Q: What does PBEsol give for a film with its surfaces parallel to the (001) planes of Au3Pd4 (about 10 Å thick ({110} on the underlying cubic axes), with Ni for the outermost Pd)?
A: The average nearest-neighbour interatomic distance is 2.533 Å, the out-of-plane distance between the outermost atoms is 7.690 Å and the substituent–host nearest-neighbor distance in the film is 2.454 Å.

Task: estimate the r²SCAN+rVV10 result for Mo2NiAl9 (P1).
Answer: N(E) within ~0.4 eV of EF 0.439 states/eV per atom

Task: estimate the r²SCAN result for the (11-20) BGaMo2 surface (P6_3/mmc, No. 194) (7.7 Å film).
Answer: surface energy 2.89 J/m²

Task: estimate the r²SCAN+rVV10 result for neutral antisite Co on the Ir sublattice in CoIrTa4 (P4/mcc, No. 124) (24-atom cell, from the pure elements).
Answer: formation energy E_f 0.65 eV

Task: estimate the PBEsol result for trirutile zinc tantalate.
Answer: volume per atom 11.4 A^3/atom
Experimentally, ZnTa2O6 (Pbcn) has a volume of 11.32 Å³/atom (diffraction).

Q: What does r²SCAN give for AgIrMo5Ti (Pmm2, No. 25)?
A: The N(E) within ~0.4 eV of EF is 0.939 states/eV per atom.

Task: estimate the MS2 result for Sc replacing Hf in ordered Hf0.5Zr0.5Cr2 (F-43m, No. 216) (1 in 4).
Answer: N(E) within ~0.4 eV of EF 0.878 states/eV per atom

Task: estimate the HSE06 result for RuIn2 (P4/mmm).
Answer: N(E) within ~0.4 eV of EF 0.347 states/eV per atom

Task: estimate the PBEsol result for a neutral Ge interstitial in CGe5Si2 (Cmm2, No. 35) (32-atom cell).
Answer: N(E) within ~0.4 eV of EF 0.231 states/eV per atom

Task: estimate the HSE06 result for the (101) surface of TiAu2 (I4/mmm) (9.5 Å film) (remark: doubtful).
Answer: work function 4.75 eV

Q: What does LDA give for the (11-20) surface of HfTa2NbC4 (R3m) (6.3 Å film)?
A: The N(E) within ~0.2 eV of EF is 0.428 states/eV per atom.

Task: estimate the r²SCAN result for F7HO2V4 (P1, No. 1) (remark: doubtful: two programs disagree under PBEsol).
Answer: average electron effective mass 5.03 mₑ

Q: What does HSE12 give for the (100) surface of Ag4Cu (P4/nmm) (8.6 Å film)?
A: The computed band gap is 0.00 eV.

Task: estimate the PBEsol result for the (11-20) surface of B3P2As (P3m1) (6.5 Å film).
Answer: ionization potential (IP) 5.57 eV

Task: estimate the r²SCAN result for Cd4ZnS4Te (Imm2).
Answer: computed band gap 0.85 eV

Q: What does HSE06 give for Al7AsGaSb7 (Pmm2, No. 25)?
A: The mean nearest-neighbour (NN) distance of antimony for a coordination number of 4 is 2.662 Å.